1. Al₅Ni₂Ti [I4/mmm, no. 139]: r2SCAN+rVV10 average volume per atom 13.6 Å³/atom
2. PdPtRhTi [P1̄, no. 2]: DFT-PBEsol average volume per atom 14.3 Å³/atom
3. TaSiGe [Fmm2, no. 42]: PET-OMat-S (machine-learned potential) average volume per atom 15.6 Å³/atom
4. W2Mo8AlNi [P-1]: DFT-r2SCAN average volume per atom 15.2 Å³/atom
5. Hf4N [Cmmm]: r2SCAN+rVV10+SOC average volume per atom 18.3 Å³/atom
6. GaAgSTe [I2₁2₁2₁, no. 24]: DFT-PBEsol average volume per atom 25.0 Å³/atom
7. delafossite AgAlO2 [R-3m]: DFT (LDA) average volume per atom 10.7 Å³/atom [expt.: AgAlO2 (P63/mmc): volume 11.09 Å³/atom (diffraction)]
8. 3R-CaGe₂ [R3̄m, no. 166]: DFT-PBEsol average volume per atom 23.5 Å³/atom
9. AlB2-type TaB2 [P6/mmm]: MS-PBEl average volume per atom 9.1 Å³/atom [expt.: volume 8.98 Å³/atom (diffraction)]
10. NiPtRhW [I4̄m2, no. 119]: MACE-MPA-0 (machine-learned potential) average volume per atom 14.1 Å³/atom
11. Zr₂Hf [Cmcm, no. 63]: PET-OMAD-S (machine-learned potential) average volume per atom 22.2 Å³/atom
12. U3Ru2RhSn3 [P-6]: PET-OMat-S (machine-learned potential) average volume per atom 20.9 Å³/atom